crystal, symmetry, case, method, result, experiment
S, P3121, -, PET-MAD-S 1.6+D3(BJ) (machine-learned potential), shear modulus (Hill average) 7.15 GPa; Young's modulus (Hill average) 18.39 GPa; elastic constant C11 12.91 GPa; elastic constant C12 4.82 GPa; elastic constant C13 9.33 GPa; elastic constant C33 105.3 GPa, "S (Fddd): Young's modulus = 19.5 GPa; S (orthorhombic, Fddd): shear modulus = 5.3 GPa (single crystal, 298 K, isotropic average)"
diamond cubic Si, Fd-3m, -, PET-MAD-S 1.6 (machine-learned potential), shear modulus (Hill average) 56.01 GPa; Young's modulus (Hill average) 138.2 GPa; elastic constant C11 141.3 GPa; elastic constant C12 59.35 GPa; elastic constant C44 69.03 GPa; Poisson's ratio (Hill average) 0.234, "shear modulus = 67 GPa (diamond, 298 K, in the (111) plane), Young's modulus = 161 GPa (polycrystal, approximate value), C11 = 166 GPa (single crystal, 300 K), C12 = 63.9 GPa (diamond, 300 K), C44 = 79.6 GPa (cubic, single crystal, 298 K), Poisson's ratio = 0.22 (diamond, single crystal)"
trigonal Bi2Mg2Ca, P-3m1, -, GGA-PBE, shear modulus (Hill average) 22.40 GPa; Young's modulus (Hill average) 55.47 GPa; elastic constant C11 67.90 GPa; elastic constant C12 23.96 GPa; elastic constant C13 18.98 GPa, -
CuAgCl2, P4/mmm, -, PET-MAD-S 1.6 (machine-learned potential), shear modulus (Hill average) 5.42 GPa; Young's modulus (Hill average) 15.72 GPa; elastic constant C11 59.67 GPa; elastic constant C12 52.82 GPa; elastic constant C13 46.43 GPa; elastic constant C33 68.18 GPa, -
trigonal Cd7HgS6Te2, P3m1, -, Stillinger-Weber (force field), shear modulus (Hill average) 30.97 GPa; Young's modulus (Hill average) 78.63 GPa; elastic constant C11 98.84 GPa; elastic constant C12 37.04 GPa; elastic constant C13 33.59 GPa; elastic constant C33 105.6 GPa, -
CuAu-ordered GaAs0.5Sb0.5, P-4m2, -, GGA-PBEsol, shear modulus (Hill average) 34.91 GPa; Young's modulus (Hill average) 87.39 GPa; elastic constant C11 110.0 GPa; elastic constant C12 23.56 GPa; elastic constant C13 41.96 GPa; elastic constant C33 92.66 GPa, -
hexagonal ordered Mo0.5W0.5Se2, P-6m2, -, rVV10, shear modulus (Hill average) 32.36 GPa; Young's modulus (Hill average) 80.01 GPa; elastic constant C11 168.6 GPa; elastic constant C12 39.53 GPa; elastic constant C13 14.10 GPa, -
hexagonal SnTlZn2Ti12, P-6m2, -, MACE-MPA-0 (machine-learned potential), shear modulus (Hill average) 23.15 GPa; Young's modulus (Hill average) 64.98 GPa; elastic constant C11 140.4 GPa; elastic constant C12 126.9 GPa; elastic constant C13 69.61 GPa; elastic constant C33 195.4 GPa, -
tetragonal Re3W, P4/mmm, -, PET-OMat-S (machine-learned potential), shear modulus (Hill average) 78.88 GPa; Young's modulus (Hill average) 219.2 GPa; elastic constant C11 482.6 GPa; elastic constant C12 192.0 GPa; elastic constant C13 310.2 GPa; elastic constant C33 377.6 GPa, -
α-NaFeO2-type HfSrN2, R-3m, -, PET-OMat-S (machine-learned potential), shear modulus (Hill average) 110.2 GPa; Young's modulus (Hill average) 265.9 GPa; elastic constant C11 312.1 GPa; elastic constant C12 79.94 GPa; elastic constant C13 63.82 GPa; elastic constant C33 321.6 GPa, -
cubic MgSrGe, F-43m, -, SevenNet-l3i5 (machine-learned potential), shear modulus (Hill average) 14.55 GPa; Young's modulus (Hill average) 38.84 GPa; elastic constant C11 71.93 GPa; elastic constant C12 22.82 GPa; elastic constant C44 10.10 GPa; Poisson's ratio (Hill average) 0.335, -
cubic ordered HgTe0.25Se0.75, P-43m, -, GGA-PBEsol, shear modulus (Hill average) 13.65 GPa; Young's modulus (Hill average) 37.45 GPa; elastic constant C11 58.56 GPa; elastic constant C12 43.63 GPa; elastic constant C44 20.43 GPa; Poisson's ratio (Hill average) 0.372, -
orthorhombic In2ZnSe4, Ama2, -, PET-OMAD-S+D3(BJ) (machine-learned potential), shear modulus (Hill average) 19.98 GPa; Young's modulus (Hill average) 51.41 GPa; highest zone-centre vibration of the computed cell 229.2 cm⁻¹; energy relative to the I-4 order 11.27 meV/atom; Poisson's ratio (Hill average) 0.287; longitudinal speed of sound in a polycrystal 3.406 km/s, -
tetragonal Sn2CaSrO6, P4/mmm, -, SevenNet-0 (machine-learned potential), shear modulus (Hill average) 78.56 GPa; Young's modulus (Hill average) 199.2 GPa; elastic constant C11 271.8 GPa; elastic constant C12 80.39 GPa; elastic constant C13 77.01 GPa; elastic constant C33 273.2 GPa, -
monoclinic SnZnO3, C2/m, -, GGA-PBEsol, shear modulus (Hill average) 47.20 GPa; Young's modulus (Hill average) 126.2 GPa, -
tetragonal In3Te2S, I4/mmm, -, MACE-MPA-0 (machine-learned potential), shear modulus (Hill average) 14.43 GPa; Young's modulus (Hill average) 38.24 GPa; elastic constant C11 56.79 GPa; elastic constant C12 33.92 GPa; elastic constant C13 22.11 GPa; elastic constant C33 58.48 GPa, -
CsCl-type RbF, -, -, SevenNet-0 (machine-learned potential), shear modulus (Hill average) 7.62 GPa; Young's modulus (Hill average) 20.46 GPa; energy relative to the rocksalt structure 100.2 meV/atom; Poisson's ratio (Hill average) 0.342, "RbF (NaCl structure, Fm-3m): Young's modulus = 33.35 GPa (polycrystal, 298 K, Voigt-Reuss-Hill average of single-crystal constants, from single-crystal elastic constants), Poisson's ratio = 0.299 (polycrystal, 298 K, Voigt-Reuss-Hill average of single-crystal constants, from single-crystal elastic constants); RbF (rocksalt, Fm-3m): shear modulus = 13 GPa"
NiAgCu2, P2, -, EAM (force field), shear modulus (Hill average) 22.12 GPa; Young's modulus (Hill average) 62.34 GPa; Poisson's ratio (Hill average) 0.409; longitudinal speed of sound in a polycrystal 3.972 km/s; transverse speed of sound in a polycrystal 1.557 km/s; elastic Debye temperature 221.4 K, -
monoclinic InTe, C2/m, -, PBE+D3(BJ), shear modulus (Hill average) 17.03 GPa; Young's modulus (Hill average) 43.12 GPa; Poisson's ratio (Hill average) 0.266, -
orthorhombic Ni2CoFe, Pmmm, -, EAM (force field), shear modulus (Hill average) 64.71 GPa; Young's modulus (Hill average) 171.4 GPa; Poisson's ratio (Hill average) 0.324; longitudinal speed of sound in a polycrystal 5.357 km/s; transverse speed of sound in a polycrystal 2.732 km/s; elastic Debye temperature 408.4 K, -
half-Heusler ZnLiAs, F-43m, -, GGA-PBEsol, shear modulus (Hill average) 44.00 GPa; Young's modulus (Hill average) 106.2 GPa; elastic constant C11 110.0 GPa; elastic constant C12 35.59 GPa; elastic constant C44 49.19 GPa, -
tetragonal GaNaSe2, I-42d, -, PET-OMat-S (machine-learned potential), shear modulus (Hill average) 9.64 GPa; Young's modulus (Hill average) 25.88 GPa; elastic constant C11 55.02 GPa; elastic constant C12 21.09 GPa; elastic constant C13 24.70 GPa; elastic constant C33 24.12 GPa, -
monoclinic ordered AlSe0.625S0.375, Cm, -, PET-OMat-S+D3(BJ) (machine-learned potential), shear modulus (Hill average) 17.65 GPa; Young's modulus (Hill average) 44.05 GPa; Poisson's ratio (Hill average) 0.247, -
orthorhombic Al2InAs3, Imm2, -, GGA-PBE, shear modulus (Hill average) 34.48 GPa; Young's modulus (Hill average) 86.95 GPa, -
rhombohedral BaHfPBi, R3m, -, PET-MAD-S 1.6 (machine-learned potential), shear modulus (Hill average) 36.68 GPa; Young's modulus (Hill average) 90.44 GPa; elastic constant C11 95.42 GPa; elastic constant C12 18.83 GPa; elastic constant C13 44.35 GPa; elastic constant C33 113.1 GPa, -
CdGeBr6, R3, -, PBE+D3(BJ), shear modulus (Hill average) 7.23 GPa; Young's modulus (Hill average) 18.54 GPa; elastic constant C11 33.96 GPa; elastic constant C12 15.40 GPa; elastic constant C13 4.61 GPa, -
rhombohedral Ga2Al3Sb3As2, R3m, -, PET-OMat-S (machine-learned potential), shear modulus (Hill average) 31.21 GPa; Young's modulus (Hill average) 78.04 GPa; elastic constant C11 96.90 GPa; elastic constant C12 30.99 GPa; elastic constant C13 26.13 GPa; elastic constant C33 109.0 GPa, -
antifluorite Mg2Ge, Fm-3m, using the Mg2Si cell parameters, PET-OMAD-S (machine-learned potential), shear modulus (Hill average) 37.85 GPa; Young's modulus (Hill average) 91.74 GPa; elastic constant C11 103.0 GPa; elastic constant C12 28.07 GPa; elastic constant C44 38.11 GPa; Poisson's ratio (Hill average) 0.212, "unstrained Mg2Ge (Fm-3m): shear modulus = 46.8 GPa (Voigt average from measured stiffnesses), C11 = 117.9 GPa, C12 = 23 GPa (sound velocities), C44 = 46.5 GPa"
tetragonal Pb6ZrBa, P4/mmm, -, PET-OMat-S (machine-learned potential), shear modulus (Hill average) 13.49 GPa; Young's modulus (Hill average) 36.10 GPa; elastic constant C11 49.69 GPa; elastic constant C12 28.18 GPa; elastic constant C13 30.56 GPa; elastic constant C33 56.18 GPa, -
monoclinic InSe, C2/m, -, PBE+D3(BJ), shear modulus (Hill average) 18.68 GPa; Young's modulus (Hill average) 47.25 GPa; energy relative to the P63/mmc structure -0.61 meV/atom; Poisson's ratio (Hill average) 0.265, -
orthorhombic ordered Ta0.5Nb0.5Bi, Imm2, -, PET-OMAD-S (machine-learned potential), shear modulus (Hill average) 42.85 GPa; Young's modulus (Hill average) 114.6 GPa; Poisson's ratio (Hill average) 0.338; longitudinal speed of sound in a polycrystal 3.693 km/s; transverse speed of sound in a polycrystal 1.829 km/s; elastic Debye temperature 216.7 K, -
trigonal GaIn2N2As, P3m1, -, PET-OMat-S (machine-learned potential), shear modulus (Hill average) 34.28 GPa; Young's modulus (Hill average) 90.88 GPa; elastic constant C11 127.9 GPa; elastic constant C12 64.10 GPa; elastic constant C13 59.61 GPa; elastic constant C33 162.5 GPa, -